{"compound": "TiWSi4 (titanium tungsten silicide)", "space_group": "F222, #22", "method": "PBEsol", "lattice parameter a [Å]": 4.648, "unit cell dimension b [Å]": 8.194, "c-axis length [Å]": 8.525, "volumetric mass density [g/cm3]": 7.039, "mean nearest-neighbour distance [Å]": 2.502}
{"compound": "InSbNi2O6", "space_group": "R3, #146", "system": "-3% biaxial strain in the (0001) plane, other dimensions held", "method": "PBE+U", "maximum local spin moment [Bohr magnetons]": 1.661, "experiment": "unstrained InSbNi2O6 (trigonal corundum-related Ni3TeO6 type, R3): ordered moment = 1.89 μB (for Ni, 1.7 K, neutron powder diffraction)"}
{"compound": "GaZnInO4 (gallium zinc indium oxide)", "space_group": "R3m, #160", "method": "r2SCAN", "remark": "without LO-TO splitting", "highest phonon wavenumber at q = 0 (without LO–TO splitting) [cm-1]": 648}
{"compound": "epsilon-FeSi", "space_group": "P2_13, #198", "system": "-4.5% uniaxial strain along [111], other dimensions held", "method": "SevenNet-0 (machine-learned potential)", "remark": "without LO-TO splitting", "highest phonon wavenumber at q = 0 (without LO–TO splitting) [cm-1]": 439, "experiment": "unstrained FeSi (cubic, P213): highest zone-centre phonon = 466 cm⁻¹ (single crystal, 20 K, infrared reflectivity with Kramers-Kronig analysis)"}
{"compound": "HgZnPI", "space_group": "Pmm2", "method": "PBEsol", "d_max from Zn to its first coordination shell [Å]": 2.320}
{"compound": "SnGeC6", "space_group": "P-42m, #111", "system": "at 6 GPa", "method": "PBEsol", "lattice parameter a [Å]": 4.068, "c-axis length [Å]": 4.405, "volumetric mass density [g/cm3]": 6.001, "mean nearest-neighbour distance [Å]": 1.742, "average distance from the C site to its 4 nearest neighbors [Å]": 1.770}
{"compound": "SrTiN2 (strontium titanium nitride)", "space_group": "P4/nmm, #129", "system": "at 20 GPa", "method": "AM05", "m_h* (harmonic average over directions) [m₀]": 0.256}
{"compound": "Hf2NbCr2N5", "space_group": "R3m", "system": "-3% biaxial strain in the (0001) plane", "method": "PBE", "net magnetic moment μ [μB/atom]": 0.4}
{"compound": "HfTiN2 (hafnium titanium nitride)", "space_group": "P-3m1, #164", "method": "r2SCAN", "density of states N(E) averaged over approximately E_F ± 0.2 eV [states/eV per atom]": 0.355, "Fermi-surface average of v_F [10⁵ m/s]": 4.174}
{"compound": "Sn2ZnO3 (tin zinc oxide)", "space_group": "Cmm2, #35", "method": "r2SCAN", "theoretical direct gap E_g,dir [eV]": 1.774}
{"compound": "oldhamite (CaS)", "method": "PBE", "V/N [Å³ per atom]": 23, "experiment": "volume = 23.03 Å³/atom (diffraction)"}
{"compound": "Cu2CoSnSe4 (copper cobalt tin selenide)", "space_group": "Fmm2, #42", "system": "at 3 GPa", "method": "PET-OMat-S (machine-learned potential)", "V/N [Å³ per atom]": 22, "experiment": "Cu2CoSnSe4 (I-42m) at ambient pressure: volume = 22.72 Å³/atom (diffraction)"}
{"compound": "Cs2SnGeBr6", "space_group": "P4/m, #83", "method": "PBE", "remark": "doubtful: the gap is so narrow that the bands may be inverted", "effective mass of electrons [m₀]": 0.08}
{"compound": "Fe2GeS2Se", "space_group": "Pc, #7", "method": "AM05", "remark": "doubtful", "m_h* (harmonic average over directions) [m₀]": 0.766}
{"compound": "Au2As2S3TeSe2", "space_group": "Cm, #8", "system": "on the lattice of Ag2As2S3TeSe2", "method": "PBE+rVV10L", "density of states N(E) averaged over approximately E_F ± 0.2 eV [states/eV per atom]": 0.327}
{"compound": "open-framework Si (Si24)", "method": "r2SCAN", "transverse elastic wave velocity in the polycrystal [km/s]": 4.937, "elastic Debye temperature θ_D [K]": 584.5, "experiment": "Si (Fd-3m): transverse speed of sound = 5.4 km/s, Debye temperature = 645 K (compiled low-temperature limit)"}
{"compound": "Nb2S3Se", "system": "isolated sheet", "method": "PBE", "density of states N(E) averaged over approximately E_F ± 0.2 eV [states/eV per atom]": 0.829, "mean 2D Young's modulus [N/m]": 87.54}
{"compound": "cubic perovskite NaTaO3", "method": "PBE", "V/N [Å³ per atom]": 12, "experiment": "volume = 12.15 Å³/atom (diffraction)"}
{"compound": "In2AlPSb2", "space_group": "P3m1", "system": "on the lattice of In2GaPSb2", "method": "PET-OMAD-S (machine-learned potential)", "remark": "without LO-TO splitting", "highest phonon wavenumber at q = 0 (without LO–TO splitting) [cm-1]": 318}
{"compound": "ScAlGa2N4 (scandium aluminum gallium nitride)", "space_group": "R3m, #160", "system": "+1.6% biaxial strain in the (0001) plane, other dimensions held", "method": "mBJ", "theoretical direct gap E_g,dir [eV]": 3.032}
{"compound": "KLaSn2O6 (potassium lanthanum tin oxide)", "space_group": "P4/mmm, #123", "method": "PBE+D3(BJ)", "theoretical direct gap E_g,dir [eV]": 1.873}
{"compound": "YCuTe2 (yttrium copper telluride)", "space_group": "P3m1, #156", "system": "+2.4% biaxial strain in the (10-10) plane", "method": "PET-MAD-S 1.6+D3(BJ) (machine-learned potential)", "V/N [Å³ per atom]": 28}
{"compound": "RbO4Cl", "space_group": "Cmcm, #63", "method": "MACE-MPA-0 (machine-learned potential)", "heat of formation [eV per atom]": -0.8, "experiment": "RbO4Cl (Pnma): formation enthalpy = -103.87 kcal/mol (298 K)"}
{"compound": "TiSiC2", "space_group": "P3m1, #156", "method": "PBEsol", "effective mass of electrons [m₀]": 0.46}
{"compound": "cubic LaTiO3", "space_group": "Pm-3m", "system": "+1.2% biaxial strain in the (001) plane", "method": "r2SCAN", "density of states N(E) averaged over approximately E_F ± 0.2 eV [states/eV per atom]": 0.416, "strain energy [meV/atom]": 3.246, "average in-plane stress (tensile positive) [GPa]": 3.897}
{"compound": "GeTe", "system": "sheet", "method": "r2SCAN", "ionization energy [eV]": 4.3}
{"compound": "Ir-Co-Al compound Ir2CoAl3", "space_group": "C2/m, #12", "system": "-2.4% uniaxial strain along [010]", "method": "PBEsol", "net magnetic moment μ [μB/atom]": 0.1}
{"compound": "TiSi2O6", "space_group": "C2, #5", "method": "SCAN", "theoretical band gap [eV]": 4.7}
{"compound": "MgCd4Se5 (magnesium cadmium selenide)", "space_group": "I-4m2, #119", "system": "-1% uniaxial strain along [110]", "method": "PBEsol", "mean transverse normal strain [%]": 0.424}
{"compound": "Eu-Pt-Ga compound Eu6Pt13Ga4", "space_group": "Im-3m, #229", "method": "PBE+U", "maximum local spin moment [Bohr magnetons]": 6.690}
{"compound": "W3MoSe7Te", "space_group": "Cm, #8", "system": "+1.12% shear strain between [001] and [010]", "method": "rVV10", "remark": "doubtful: the k-points may have missed a band edge, or a crossing of bands", "effective mass of electrons [m₀]": 0.60}
{"compound": "ZnNi3O4", "space_group": "R-3m", "system": "+1% biaxial strain in the (0001) plane", "method": "PBEsol", "net magnetic moment μ [μB/atom]": 0.0}